Simulation summary

TiMo2NiGe8 (space group No. 6) by DFT (PBE) → volume 16.2 Å³/atom
ordered AlSb0.25As0.75 (space group No. 215) by MACE-MPA-0 (machine-learned potential) → shear modulus (Hill average) 30.45 GPa, Young's modulus (Hill average) 79.83 GPa, highest zone-centre vibration of the computed cell 328.0 cm⁻¹, energy of mixing from AlSb and AlAs in the F-43m structure 27.98 meV/atom
hcp aluminum (space group No. 194) by SevenNet-l3i5 (machine-learned potential) → volume 16.5 Å³/atom; vs measured: Al (Fm-3m): volume 16.41 Å³/atom (diffraction)
SiGe (space group R3m), C substituting for Ge (next to 1 Ge and 3 Si), 6.25% C by DFT (PBE) → lattice constant a 3.908 Å, lattice constant c 38.29 Å, mean distance from the doped site to its 4 nearest neighbours 2.084 Å, change in volume per atom -3.930 %